DFT results

compound; space group; system; measured; method; remark; result
PtNi; No. 187; -; Ni0.5Pt0.5 (alloy, Fm-3m): ordered moment = 0.28 μB (for Ni, magnetic diffuse neutron scattering); r2SCAN; -; "density of states within about 0.2 eV of the Fermi level 1.134 states/eV per atom; mean Fermi velocity 3.048 10⁵ m/s; spin polarisation near the Fermi level -69.60 %; largest spin moment on one atom 0.905 μB"
α-Cr2O3; -; +2% equibiaxial strain in (10-10); unstrained Cr2O3 (R-3c): volume = 9.62 Å³/atom (diffraction); r2SCAN; -; volume 10 Å³/atom
GeSi2N4; No. 74; under uniaxial strain of +2.4% in the [100] direction; -; GFN1-xTB (tight binding); -; "energy relative to the unstrained cell 6.171 meV/atom; uniaxial stress, positive in tension 8.581 GPa"
zinc-blende GaN; F-43m; at 2 GPa; GaN (cubic, F-43m) at ambient pressure: band gap = 3.3 eV; PBE; -; computed smallest direct gap 1.872 eV
Sn3CdO4; No. 99; -; -; r2SCAN+rVV10; -; volume 17 Å³/atom
TiSnS4; No. 164; +1.6% equibiaxial strain in (0001); -; TPSS; doubtful: the gap is so narrow that the bands may be inverted; hole mass (harmonic mean over directions) 0.630 m_e
SiGe; I212121; -; -; GFN1-xTB (tight binding); -; bulk modulus 78 GPa
Mo3FeN4; P2/m; -3% uniaxial strain along [010]; -; MACE-MPA-0 (machine-learned potential); -; volume 9 Å³/atom
δ′-NbN; -; -; NbN (hexagonal epsilon, P63/mmc): bulk modulus = 373 GPa (ceramic, 300 K, ultrasonic measurements); MACE-MPA-0 (machine-learned potential); -; bulk modulus 403 GPa
Ga2AlP2As; No. 44; -; -; PBEsol; -; energy of formation -0.4 eV/atom
GaAlB2N4; No. 156; -4.5% equibiaxial strain in (0001); -; PET-MAD-S 1.6 (machine-learned potential); -; "energy relative to the unstrained cell 71.03 meV/atom; mean in-plane stress, positive in tension -32.84 GPa"
WC-type ZrS; -; -; ZrS (NaCl type, Fm-3m): band gap = 0 eV (a metal, no gap); r2SCAN; -; computed band gap 0.0 eV